monoclinic InBiSb2Te6 (space group Cm), isolated sheet, 2-layer slab
functional: PBE+D3(BJ)
remark: doubtful
electron affinity χ: 4.70 eV

SnGe4STe4 (space group Cm), (010) surface, 6.3 Å film
functional: HSE06@PBE
electron affinity χ: 4.10 eV

TlF-II, isolated sheet, 3-layer slab
functional: rev-vdW-DF2
electron affinity χ: 2.73 eV

HfZrO4 (space group I41/a), (110) surface, 7.1 Å film
functional: RPBE
electron affinity χ: 1.97 eV

rhombohedral Sb2Se2Te (space group R-3m), isolated sheet, 2-layer slab
functional: PBE+D3(BJ)
electron affinity χ: 4.62 eV

Li4PCl (space group R-3m), (11-20) surface, 10.5 Å film
functional: PBE
electron affinity χ: 2.76 eV

monoclinic LuYCl6 (space group C2), isolated sheet, 4-layer slab
functional: r2SCAN+D3(BJ)-ATM
electron affinity χ: 3.23 eV

α-Ga2O3, (0001) surface plane, 9.1 Å thick film
functional: HSE06@PBE
electron affinity χ: 3.90 eV
measured: Ga2O3 (C2/m): electron affinity 4 eV

CuI (space group P3m1), sheet, 4 layers
functional: PBE+D3
electron affinity χ: 2.85 eV
measured: CuI (F-43m): electron affinity 3 eV

wurtzite CdSe, (11-20) surface plane, 6.4 Å thick film
functional: LDA
electron affinity χ: 4.41 eV
measured: CdSe (P63mc): electron affinity 4.87 eV (photoemission ionisation energy minus band gap)

tetragonal PtLi2F6 (space group P42/mnm), (001) surface plane, 9.2 Å thick film
functional: LDA
electron affinity χ: 4.51 eV

PbZnSeTe (space group R3m), sheet, 1 layer
functional: PBE+D3(BJ)
remark: doubtful
electron affinity χ: 4.31 eV

CaC2-type BaO2, (110) surface plane, 8.0 Å thick film
functional: PBEsol
remark: doubtful: the cell, or its vacuum, may be too small for this result
electron affinity χ: 0.81 eV

orthorhombic IrSbTe (space group Pca21), (100) surface plane, 9.6 Å thick film
functional: PBEsol
electron affinity χ: 4.69 eV

CaH2O2 (space group P-3m1), sheet, 1 layer
functional: PBE+D3(BJ)
electron affinity χ: 1.25 eV

rhombohedral Ge3Si (space group R3m), (11-20) surface plane, slab thickness 6.0 Å, H-passivated
functional: PBEsol
electron affinity χ: 3.26 eV